First-principles data

## zircon VDyO4
PBEsol results
remark: 4f levels left out
theoretical least direct gap: 2.92 eV
experiment: band gap 3.65 eV (powder, diffuse reflectance)

## hexagonal Ga3Pr3Ge2O10S3 in P-62c
vdW-DF-cx results
volume: 15.4 Å³ per atom

## MgO in Fm-3m
PBE0 results
volume: 9.3 Å³ per atom
experiment: volume 9.31 Å³/atom (296 K, diffraction)

## rock-salt CaTe in Fm-3m
PBE results
lattice constant a: 6.399 Å
experiment: a = 6.35 Å (NaCl type, 298 K)

## orthorhombic cesium vanadium oxide (CsVO3) in Pbcm
r2SCAN results
theoretical least direct gap: 3.43 eV

## cubic lithium copper titanium sulfide (LiCu3TiS4) in P-43m
optB88-vdW results
formation energy: -0.92 eV per atom

## beta-PbO2 in P4_2/mnm
vdW-DF-cx results
formation energy: -0.88 eV per atom
experiment: formation enthalpy -66.3 kcal/mol (298 K)

## trigonal magnesium niobium oxide (Mg4Nb2O9) in P-3c1
r²SCAN+rVV10 results
cohesive energy: 6.14 eV per atom

## cubic intermetallic LaTi2Al20 in Fd-3m
r²SCANh results
lattice constant a: 14.636 Å
experiment: a = 14.771 Å (298 K, diffraction)

## orthorhombic thallium copper tin sulfide (Tl2Cu2SnS4) in Ibam
r²SCAN+rVV10 results
cohesive energy: 3.61 eV per atom

## wolframite-type MgWO4 in P2/c
r2SCAN results
remark: of the electrons alone, at long wavelengths
refractive index: 2.03
birefringence: 0.211
experiment: refractive index 2.167 (at 1064 nm, greatest principal value, prisms)

## rock-salt AgBr in Fm-3m
PBE0 results
theoretical band gap: 2.70 eV
experiment: band gap 2.5 eV (powder, UV-vis diffuse reflectance)

## AlB2-type CrB2 in P6/mmm
revPBE results
volume: 7.8 Å³ per atom
experiment: volume 7.82 Å³/atom (diffraction)

## hexagonal Laves phase Os2Sc
r2SCAN results
cohesive energy: 7.18 eV per atom

## cubic silver molybdenum oxide (Ag2MoO4) in Fd-3m
PBE0 results
theoretical band gap: 4.39 eV
experiment: optical gap 3.38 eV (the highest of five samples, the lowest being 3.30 eV, at an unstated temperature, by diffuse reflectance, on a powder)

## rock-salt NaF in Fm-3m
r²SCAN+D3 results
static dielectric constant: 4.5
experiment: static permittivity 5.05 (tabulated)